Simulation summary

Task: estimate the r2SCAN result for SrP2 (P21/c).
Answer: cell volume per atom 24.5 Å^3/atom

Q: What does r2SCAN give for tantalum phosphide (Fm-3m, #225)?
A: The cell volume per atom is 16.0 Å^3/atom.

Q: What does r2SCAN give for KGeClF$_2$ (P2$_1$/m, #11)?
A: The cell volume per atom is 22.2 Å^3/atom.

Q: What does r2SCAN give for TiPN$_3$ (Cc, #9)?
A: The cell volume per atom is 13.1 Å^3/atom.

Q: What does r2SCAN give for Li$_5$NCl$_2$ (R-3m, #166)?
A: The cell volume per atom is 13.6 Å^3/atom.

Task: estimate the PBEsol result for Co$_2$LuSi$_2$ (I4/mmm, #139).
Answer: cell volume per atom 13.7 Å^3/atom

Task: estimate the r2SCAN+rVV10 result for KOH·H2O (Cm).
Answer: cell volume per atom 10.2 Å^3/atom

Task: estimate the r2SCAN result for Al$_2$RhLi$_3$ (Amm2, #38).
Answer: cell volume per atom 14.1 Å^3/atom

Q: What does r2SCAN give for Li$_3$Ge$_4$Cl$_{11}$ (P-1, #2)?
A: The cell volume per atom is 25.0 Å^3/atom.

Task: estimate the r2SCAN+rVV10 result for NbNaO$_2$F$_2$ (Pc, #7).
Answer: cell volume per atom 13.0 Å^3/atom

Task: estimate the r2SCAN result for CuLuS$_2$ (P3m1, #156).
Answer: cell volume per atom 19.4 Å^3/atom
In experiments on CuLuS2 (Pnma), the volume is 20.06 Å³/atom (diffraction).

Q: What does r2SCAN give for Co$_3$LuO$_6$ (P2$_1$2$_1$2$_1$, #19)?
A: The cell volume per atom is 9.4 Å^3/atom.

Task: estimate the r2SCAN result for CdMgLi (I4mm, #107).
Answer: cell volume per atom 19.3 Å^3/atom

Task: estimate the r2SCAN result for TlTb (Cmcm, #63).
Answer: cell volume per atom 28.5 Å^3/atom
As measured, TlTb (Pm-3m) has a volume of 26.58 Å³/atom (diffraction).

Task: estimate the rev-vdW-DF2 result for InKI$_2$ (P4/mmm, #123).
Answer: cell volume per atom 37.3 Å^3/atom

Task: estimate the r2SCAN result for NpLiSiO$_5$ (Cc, #9).
Answer: cell volume per atom 13.8 Å^3/atom

Task: estimate the PBEsol result for ThPo (P-6m2).
Answer: cell volume per atom 32.2 Å^3/atom

Task: estimate the r2SCAN+rVV10 result for Bi$_2$Ca$_2$Sr (P-3m1, #164).
Answer: cell volume per atom 37.6 Å^3/atom

Task: estimate the rev-vdW-DF2 result for Li2PdBr6 (P-31m).
Answer: cell volume per atom 25.4 Å^3/atom

Q: What does r2SCAN+rVV10 give for Re$_3$B$_2$ (P-3m1, #164)?
A: The cell volume per atom is 11.3 Å^3/atom.

Task: estimate the r2SCAN result for Pb$_2$K (Fd-3m, #227).
Answer: cell volume per atom 35.3 Å^3/atom
In the lab, Pb2K (P63/mmc) shows a volume of 34.44 Å³/atom (diffraction).

Task: estimate the PBEsol result for Al$_3$Au$_2$CuOs$_2$ (P4/mmm, #123).
Answer: cell volume per atom 14.1 Å^3/atom

Task: estimate the HSE06 result for Cu$_3$LuSe$_2$I$_2$ (R3m, #160).
Answer: cell volume per atom 25.3 Å^3/atom

Task: estimate the r2SCAN+rVV10 result for Cu2IBr (I-42d).
Answer: cell volume per atom 24.4 Å^3/atom